[DFT (r2SCAN)] PbTaTi2 (P4/mmm): density of states within about 0.2 eV of the Fermi level = 0.625 states/eV per atom, mean Fermi velocity = 3.916 10⁵ m/s, shear modulus (Hill average) = 61.30 GPa, Young's modulus (Hill average) = 159.0 GPa, elastic constant C11 = 190.2 GPa, elastic constant C12 = 121.5 GPa
[HSE06+D3] BiC2O3 (C2/m) (remark: without LO-TO splitting): highest zone-center phonon frequency = 1881 cm-1
[DFT (r2SCAN)] ThSi2-type Si2Y, +1.5% biaxial strain in the (001) plane: volume = 19 Å³/atom; vs experiment: unstrained Si2Y (P6/mmm): volume = 17.53 Å³/atom (diffraction)
[DFT (r2SCAN)] C2FeLaMo (I-4m2): density of states within about 0.4 eV of the Fermi level = 0.611 states/eV per atom, energy of mixing from LaFe2C2 and LaMo2C2 in the I4/mmm structure = 40.60 meV/atom
[hybrid DFT (HSE06)] RbY2TlS4 (P-6m2), on the lattice of RbY2TlSe4: calculated smallest direct gap = 3.523 eV
[SevenNet-l3i5 (machine-learned potential)] CaLa2O6Ti (R3): formation energy = -3.3 eV/atom
[DFT (PBEsol)] Al3GaSi2O10 (Pnn2): shear modulus (Hill average) = 83.86 GPa, Young's modulus (Hill average) = 210.9 GPa, highest zone-centre vibration of the computed cell = 1068 cm⁻¹, energy of mixing from Al2SiO5 and Ga2SiO5 in the Pnnm structure = 2.448 meV/atom, Poisson's ratio (Hill average) = 0.257, longitudinal speed of sound in a polycrystal = 8.613 km/s
[HISS] Cd2Zn5O7 (R3m): calculated band gap = 2.1 eV
[DFT (r2SCAN)] La3Se6Y (P3m1): formation energy = -2.2 eV/atom
[DFT (PBEsol)] Hf4N4OS (Cmmm) (remark: doubtful: the cell and its end members may not have kept one structure): energy of mixing from Hf2N2O and Hf2N2S in the I4/mmm structure = 64.73 meV/atom
[PET-MAD-S 1.6 (machine-learned potential)] Al6Cu3Hf2Sc (C2/m): volume = 16 Å³/atom
[DFT (PBEsol)] GaAl2SbP2 (Cm): volume = 23 Å³/atom
[MS1] Sb2Ta (I4/mmm) (remark: doubtful): mean Fermi velocity = 7.544 10⁵ m/s
[r²SCAN+rVV10] AcCuO6S (P312): mean electron effective mass = 1.80 m_e
[DFT (r2SCAN)] B3Nb2 (Imm2): electron-phonon coupling constant λ = 0.768, electrons' mean free path at 300 K = 2.940 nm
[DFT (r2SCAN)] Ag2HgGeSe3Te (Cm), at 4 GPa: longest distance from Ag to its first shell of neighbours = 2.820 Å, change in volume = -9.163 %
[HSE06+D3(BJ)] Sn2TaSe4Te2 (P3m1): formation energy = -0.4 eV/atom
[DFT (r2SCAN)] AlBN2 (R3m) (remark: doubtful): lattice thermal conductivity along the c axis at 300 K = 34.55 W/(m K)
[DFT (PBEsol)] F6K2MgZn (Fm-3m): calculated smallest direct gap = 5.572 eV
[SG4] SrLa2Cu (P4mm): density of states within about 0.2 eV of the Fermi level = 1.124 states/eV per atom, mean Fermi velocity = 2.671 10⁵ m/s
[DFT (PBEsol)] AlO4V (F-43m), -2% biaxial strain in the (001) plane (remark: without LO-TO splitting): highest zone-center phonon frequency = 1030 cm-1
[rMS-RPBEl] Au2InSb (Pm): volume = 22 Å³/atom
[DFT-LDA] RuGa2 (Fddd), -2% biaxial strain in the (100) plane: calculated smallest direct gap = 1.146 eV
[hybrid DFT (HSE06)] NbO6Pb2Ti (P4/mmm), +1% biaxial strain in the (001) plane: volume = 13 Å³/atom